According to GGA-PBE, ordered NbAs1.5P0.5 (C2/m, No. 12) has a shortest distance between two atoms of 2.452 Å.

At the GGA-PBE level, W2MoSi6 (C2/m, No. 12) shows a shortest distance between two atoms of 2.595 Å.

At the r²SCAN level, ordered Al0.75In0.25Sb (P-43m, No. 215) shows a lattice constant a of 6.272 Å.

At the HSE06@PBE level, a (110)-oriented film of gallium(III) nitride (film thickness ~10 Å) shows a theoretical band gap of 2.77 eV.

According to PBEsol+D3(BJ), a lutetium oxyfluoride(0001) slab (R-3m, No. 166) (film thickness 12.4 Å) has an electron affinity of 1.85 eV.

At the MACE-MPA-0 (machine-learned potential) level, TaMo (Pm-3m, No. 221) shows a volume of 16.9 Å³ per atom.

According to GGA-PBEsol, AgPS3 (C2/m) has a shortest distance between two atoms of 2.006 Å.

At the GGA-PBE level, Mo2WSn6 (C222, No. 21) shows a bulk modulus of 125 GPa.

At the GGA-PBEsol level, a neutral Zn vacancy (site 2 of 3) in Zn3InGaO6 (R3m, No. 160) (cell size N_atoms = 33) shows a mean outward shift of the defect site's first shell of neighbours of 0.300 Å and a largest shift of a host atom of 0.364 Å.

At the r²SCAN level, neutral N at an interstitial site in α-magnesium metal (cell size N_atoms = 36) shows a density of states within about 0.4 eV of the Fermi level of 0.355 states/eV per atom.

According to GFN1-xTB (tight binding), In2GaAlN4 (Cm) has a volume of 14.8 Å³ per atom.

At the GGA-PBE level, a Hf atom occupying a Sc lattice site (site 2 of 2) in ordered Sc0.25Al0.75N (Cm, No. 8) (1 in every 4 substituted) shows a net spin moment of the cell of 0.935 μB and a largest spin moment on one atom of 0.202 μB.

At the GGA-PBEsol level, HfTi2N3 (Immm, No. 71) shows a density of states within about 0.4 eV of the Fermi level of 0.399 states/eV per atom, a shear modulus (Hill average) of 181.5 GPa, a Young's modulus (Hill average) of 449.7 GPa, a highest zone-centre vibration of the computed cell of 593.0 cm⁻¹, a Drude plasma energy (mean over directions) of 7.147 eV and a resistivity times mean free path, ρλ (mean over directions) of 7.091 10⁻¹⁶ Ω m².

At the r²SCAN level, Hf2TaW2C5 (C2/m, No. 12) shows a density of states within about 0.4 eV of the Fermi level of 0.257 states/eV per atom.

At the r²SCAN level, Y4AsPSe3 (P-6m2) (remark: doubtful: the cell and its end members may not have kept one structure) shows an energy of mixing from Y4As2Se3 and Y4P2Se3 in the P-6m2 structure of -8.492 meV/atom.

At the r²SCAN+rVV10 level, a zinc-blende magnesia(110) slab (film thickness 8.0 Å) (remark: doubtful: it includes the strain energy of another functional's geometry) shows a surface energy of 1.71 J/m². Experiment gives MgO (Fm-3m) a surface energy of 1.2 J/m² (298 K).

At the GGA-PBE level, copper(II) oxide (P42/mmc, No. 131) shows a volume of 11.2 Å³ per atom. Measurements on CuO (C2/c) find a volume of 10.11 Å³/atom (diffraction).

According to MACE-MPA-0 (machine-learned potential), HgGaAlO4 (R3m, No. 160) (remark: without LO-TO splitting) has a top optical phonon of 633 cm⁻¹.

According to PET-OMat-S (machine-learned potential), FeCoPtNi (Pmmm) has a bulk modulus of 178 GPa.

According to LDA, a vanadium atom occupying a Zr lattice site (next to 5 C and 1 N) in TiZrCN (P4mm, No. 99) (12.5% V doping) has a density of states within about 0.4 eV of the Fermi level of 0.296 states/eV per atom.

At the PBEsol+D3(BJ) level, the (001) surface of rock-salt CaTe (Fm-3m) (18.9 Å film) (remark: doubtful: it includes the strain energy of another functional's geometry) shows a surface energy of 0.62 J/m².

At the PBE+D3(BJ) level, an ordered Ge0.5Si0.5O2(001) slab (P21, No. 4) (film thickness 21.4 Å) shows an ionization potential of 8.06 eV.

At the GGA-PBEsol level, a Cu atom occupying a Ru lattice site in LaRuSi (P4/nmm, No. 129) (1 in every 8 substituted) shows a lattice constant a of 4.165 Å, a lattice constant c of 7.105 Å, a mean distance from the doped site to its 4 nearest neighbours of 2.460 Å and a change in volume per atom of -1.007 %.

According to SevenNet-0 (machine-learned potential), an In2GaSb3(11-20) slab (P3m1, No. 156) (film thickness 6.8 Å) has a surface energy of 0.32 J/m².

At the LDA level, a (110)-oriented film of CoFe (thickness ≈ 8 Å, Pt substituted for the outermost Fe) shows a work function of 5.67 eV.

At the GGA-PBE level, an orthorhombic cesium lead tribromide(010) slab (film thickness 7.0 Å) shows an electron affinity of 3.13 eV.

At the vdW-DF-C09 level, a sheet of SiV2MoO10 (P-4) (1 layer) shows an energy of formation of -2.24 eV per atom.

At the LDA level, a sheet of SnZnTe2 (R3m) (1 layer) shows a theoretical band gap of 1.01 eV.

At the GGA-PBEsol level, CdSnSb2 (P3m1, No. 156) shows a lowest optical phonon at the zone centre (negative if imaginary) of 22.49 cm⁻¹.

According to PBE+D3(BJ), a sheet of HfZrP2Cl2 (Pm) (1 layer) (remark: doubtful) has a mean electron mass of 4.27 electron masses.

At the MS2 level, InGa5P3Sb3 (Pm, No. 6) (remark: doubtful: it includes the strain energy of another functional's geometry) shows an energy of formation of -0.20 eV per atom.

At the GGA-PBE level, a CrCo(110) slab (P4/mmm, No. 123) (film thickness 8.6 Å) (remark: doubtful) shows a density of states within about 0.2 eV of the Fermi level of 1.275 states/eV per atom.